Simulation summary

Within DFT-r2SCAN, hexagonal close-packed elemental lithium (under uniaxial strain of -1.5% in the [0001] direction) is found to have a resistivity at 300 K of 9.2 μΩ cm. In the lab, unstrained Li (bcc, Im-3m) shows a resistivity of 8.55 μΩ cm (273 K).

AlB2-type ScB2 (P6/mmm) (+1.5% shear strain between [11-20] and [0001]) was studied in DFT-PBEsol, where its resistivity at 300 K equals 7.9 μΩ cm. In experiments on unstrained ScB2 (P6/mmm), the resistivity is 55 μΩ cm.

Within DFT-PBEsol, WNb2CN2 (P3m1, No. 156) (remark: doubtful) is found to have a resistivity at 300 K of 37.5 μΩ cm.

titanium monosulphide (P4/nmm, No. 129) was studied in DFT-PBEsol, where its resistivity at 300 K equals 41.7 μΩ cm.

ε-dititanium nitride (P4_2/mnm, No. 136) was studied in DFT-r2SCAN, where its resistivity at 300 K equals 24.0 μΩ cm.

lanthanum copper silicide (LaCuSi) (P6_3/mmc, No. 194) was studied in DFT-PBEsol, where its resistivity at 300 K equals 49.4 μΩ cm.

shandite-type Sn2Ni3S2 (R-3m, No. 166) (under uniaxial strain of +2.4% in the [0001] direction) was studied in DFT-PBEsol, where its resistivity at 300 K equals 49.3 μΩ cm. In experiments on unstrained Sn2Ni3S2 (R-3m), the resistivity is 40 μΩ cm (polycrystal, 98% dense, 300 K, Linseis LSR3-800).

hexagonal close-packed rhenium was studied in DFT-PBEsol, where its resistivity at 300 K equals 12.5 μΩ cm. As measured, it has a resistivity of 19.14 μΩ cm (hexagonal close-packed).

Within DFT-PBEsol, tungsten hafnium carbide (WHfC2) (P-6m2, No. 187) is found to have a resistivity at 300 K of 11.9 μΩ cm.

Within DFT-r2SCAN, B2 OsHf is found to have a resistivity at 300 K of 4.2 μΩ cm.

Ti (Fm-3m) (+1.6% biaxial strain in the (111) plane) was studied in DFT-r2SCAN, where its resistivity at 300 K equals 43.8 μΩ cm. When unstrained Ti (α hcp, P63/mmc) is measured, the resistivity is 42 μΩ cm.

Within DFT-PBEsol, intermetallic AuAg2In (P3m1, No. 156) is found to have a resistivity at 300 K of 7.0 μΩ cm.

NbVCN (P3m1, No. 156) was studied in DFT-r2SCAN, where its resistivity at 300 K equals 29.1 μΩ cm.

Within DFT-PBEsol, intermetallic HfCd3 (I4/mmm, No. 139) is found to have a resistivity at 300 K of 35.4 μΩ cm.

Within DFT-PBEsol, face-centered cubic metallic silver (pressure: 5 GPa) is found to have a resistivity at 300 K of 1.4 μΩ cm. Measurements on Ag (Fm-3m) at ambient pressure find a resistivity of 1.59 μΩ cm (DC).

HfTaCN (P4/mmm) was studied in DFT-PBEsol, where its resistivity at 300 K equals 15.3 μΩ cm.

Within DFT-PBEsol, intermetallic LiAg (P-6m2, No. 187) (same cell size and shape as LiPt) (remark: doubtful) is found to have a resistivity at 300 K of 5.5 μΩ cm.

Within DFT-PBEsol, WHf2CN2 (P3m1, No. 156) is found to have a resistivity at 300 K of 47.1 μΩ cm.

Within DFT-r2SCAN, intermetallic ZrOs (Pm-3m, No. 221) is found to have a resistivity at 300 K of 4.2 μΩ cm.

Within DFT-PBEsol, MgLaBN (P4/nmm, No. 129) is found to have a resistivity at 300 K of 25.2 μΩ cm.

Ti2Cd (I4/mmm) was studied in DFT-PBEsol, where its resistivity at 300 K equals 36.0 μΩ cm.

Within DFT-PBEsol, hcp Mg (P63/mmc) is found to have a resistivity at 300 K of 3.8 μΩ cm. Experiment gives Mg (P63/mmc) a resistivity of 4.45 μΩ cm (hcp, polycrystal, 293 K).

intermetallic Cu2Al3 (P-3m1, No. 164) ((0001) in-plane biaxial strain of +2%) was studied in DFT-PBEsol, where its resistivity at 300 K equals 10.0 μΩ cm.

AlNb2C MAX phase (P6_3/mmc, No. 194) (pressure: 4 GPa) was studied in DFT-PBEsol, where its resistivity at 300 K equals 14.7 μΩ cm. In experiments on AlNb2C (P63/mmc) at ambient pressure, the resistivity is 29.4 μΩ cm (ceramic).